Computed values

At the PBEsol level, Sc3AlN4 [Cmmm] shows a calculated smallest direct gap of 0.196 eV.
At the r2SCAN+rVV10 level, rock-salt ScN [Fm-3m] shows a volume of 11 Å³/atom. In experiments on it, the volume is 11.46 Å³/atom (diffraction).